DFT results

[HSEsol] Li(H2SeO3)(HSeO3) in Pc: cell volume per atom = 10 Å^3/atom [experiment: volume = 10.82 Å³/atom (diffraction)]
[vdW-DF-cx] perovskite GdMnO3: cell volume per atom = 11 Å^3/atom [experiment: volume = 11.59 Å³/atom (diffraction)]
[PBE0] monoclinic Eu2 O6 S1 in C2/c: cell volume per atom = 12 Å^3/atom [experiment: volume = 12.36 Å³/atom (diffraction)]
[optB86b-vdW] lacunar spinel GaNb4S8: cell volume per atom = 19 Å^3/atom [experiment: volume = 19.14 Å³/atom (293 K, diffraction)]
[PBE0] KZn4(BO3)3 in P2/c: cell volume per atom = 13 Å^3/atom [experiment: volume = 12.70 Å³/atom (diffraction)]
[vdW-DF-cx] orthorhombic Li2 O3 Si1 in Cmc2_1: cell volume per atom = 10 Å^3/atom [experiment: volume = 9.84 Å³/atom (diffraction)]
[PBE0] X2-Y2SiO5: cell volume per atom = 13 Å^3/atom [experiment: volume = 13.83 Å³/atom (diffraction)]
[BLYP] alpha-KHF2 in I4/mcm: cell volume per atom = 15 Å^3/atom [experiment: volume = 13.68 Å³/atom (diffraction)]
[HSEsol] MgAl2O4 spinel in Fd-3m: cell volume per atom = 9 Å^3/atom [experiment: volume = 9.42 Å³/atom (diffraction)]
[MS2] Y3Sc2Al3O12 garnet: cell volume per atom = 12 Å^3/atom [experiment: volume = 11.55 Å³/atom (diffraction)]
[hybrid DFT (HSE06)] chalcopyrite-type ZnSnSb2: cell volume per atom = 32 Å^3/atom
[r2SCANh] tetragonal EuPd2Si2 (europium palladium silicide) in I4/mmm: cell volume per atom = 18 Å^3/atom
[RPBE] Ni3P in I-4: cell volume per atom = 11 Å^3/atom [experiment: volume = 10.98 Å³/atom (diffraction)]
[optB86b-vdW] orthorhombic KCN in Pmmn: cell volume per atom = 22 Å^3/atom
[revPBE+D3] CsDyZnTe3 in Cmcm: cell volume per atom = 35 Å^3/atom [experiment: volume = 35.46 Å³/atom (153 K, diffraction)]
[vdW-DF3-opt2] full-Heusler Co2TiGa: cell volume per atom = 12 Å^3/atom [experiment: volume = 12.50 Å³/atom (diffraction)]